Computed values

orthorhombic B4NPAs2 (Pmm2, #25); PBE+D3(BJ); volume: 14.7 Å³ per atom
RbCl (Pm-3m); GGA-PBE; volume: 32.0 Å³ per atom [experimental value: RbCl (Fm-3m): volume = 35.63 Å³/atom (diffraction)]
tetragonal ordered Ga0.4Al0.6As (I-4m2, #119), biaxial ε∥ = +0.8%, (001) plane; CHGNet 0.3.0 (machine-learned potential); volume: 23.7 Å³ per atom
ScAl3N4 (P3m1); PET-MAD-S 1.6 (machine-learned potential); volume: 11.4 Å³ per atom
ZrTiSiGe (Pmm2), +1.5% uniaxial strain along [100]; PET-OMat-S (machine-learned potential); volume: 17.3 Å³ per atom
trigonal ordered MoSe1.5Te0.5 (P3m1, #156), biaxial ε∥ = -2%, (0001) plane; PBE+D3(BJ); volume: 20.1 Å³ per atom
orthorhombic LiAlTi2O6 (Pmm2, #25), at a pressure of 6 GPa; rigid-ion Morse (force field) (remark: doubtful: it relaxed to a cell whose proportions differ from the given one's by over 8%); volume: 10.3 Å³ per atom
orthorhombic CdGa2Pb2 (Cmmm, #65); PBE+D3(BJ); volume: 25.6 Å³ per atom
Bi3AlO6 (R3); GGA-PBE; volume: 14.6 Å³ per atom
hexagonal Na6MgO4 (P6_3mc, #186); MACE-MPA-0 (machine-learned potential); volume: 13.8 Å³ per atom
CdI2-type platinum diselenide, uniaxially strained by -1.2% along [1-100]; PBE+D3(BJ); volume: 19.7 Å³ per atom [experimental value: unstrained PtSe2 (P-3m1): volume = 20.18 Å³/atom (diffraction)]
monoclinic IrPt3Si4 (Pm, #6); PET-OMat-S (machine-learned potential); volume: 15.1 Å³ per atom
cubic Mn3SnN (Pm-3m, #221); GGA-PBEsol; volume: 11.1 Å³ per atom
cubic ordered InP0.25As0.75 (P-43m, #215), uniaxially strained by +1.6% along [111]; MS2; volume: 27.9 Å³ per atom
magnesite (MgCO3) (R-3c), +3.6% uniaxial strain along [11-20]; rSCAN; volume: 9.3 Å³ per atom [experimental value: unstrained MgCO3 (R-3c): volume = 9.30 Å³/atom (diffraction)]
orthorhombic BaSrTi2O6 (BST50) (Amm2, #38), uniaxially strained by +0.5% along [100]; GGA-PBEsol; volume: 12.3 Å³ per atom
Ba3AsBi (P63/mmc); GGA-PBE; volume: 44.3 Å³ per atom
monoclinic HfTi2TaSi8 (Pm, #6), at a pressure of 8 GPa; GGA-PBEsol; volume: 13.9 Å³ per atom
trigonal Hf4W2BN (P-3m1, #164); MACE-MPA-0 (machine-learned potential); volume: 16.0 Å³ per atom
monoclinic ordered Si0.5Ge0.5 (Cm, #8), biaxial ε∥ = +2.4%, (001) plane; GFN1-xTB (tight binding); volume: 23.7 Å³ per atom
3C-silicon carbide, uniaxially strained by -1.5% along [001]; non-SCC DFTB (tight binding); volume: 10.4 Å³ per atom [experimental value: unstrained SiC (F-43m): volume = 10.35 Å³/atom (diffraction)]
monoclinic CeHf3Si4 (Pm, #6); r²SCAN; volume: 18.4 Å³ per atom
monoclinic ordered Sn0.25Ge0.75Se (Cm, #8); vdW-DF-cx; volume: 24.5 Å³ per atom
tetragonal CdSnO2 (P4mm, #99); rVV10; volume: 17.9 Å³ per atom